Computed values

FrBiF6 [R-3] by rVV10 → average volume per atom 18.9 Å³/atom
InAl3P4 [P-4m2] by r²SCAN → average volume per atom 21.7 Å³/atom
rhombohedral Al5Bi2AsSb2 [R3m, No. 160] by r2SCAN+SOC → average volume per atom 29.1 Å³/atom
tetragonal RbTl2NbSe4 [I-42m, No. 121], pressure: 2 GPa by GGA-PBEsol → average volume per atom 28.7 Å³/atom
tetragonal CdPb2SeTe2 [I-4m2, No. 119] by GGA-PBEsol → average volume per atom 39.7 Å³/atom
NaCl-type CdSe, +2% equibiaxial strain in (001) by optB88-vdW → average volume per atom 24.2 Å³/atom; vs experiment: unstrained CdSe (P63mc): volume 28.05 Å³/atom (diffraction)
rhombohedral HgHfCl6 [R-3, No. 148] by r2SCAN+D3(BJ)-ATM → average volume per atom 25.1 Å³/atom
monoclinic BaTa2O6 [C2/m, No. 12] by MACE-MPA-0 (machine-learned potential) → average volume per atom 16.1 Å³/atom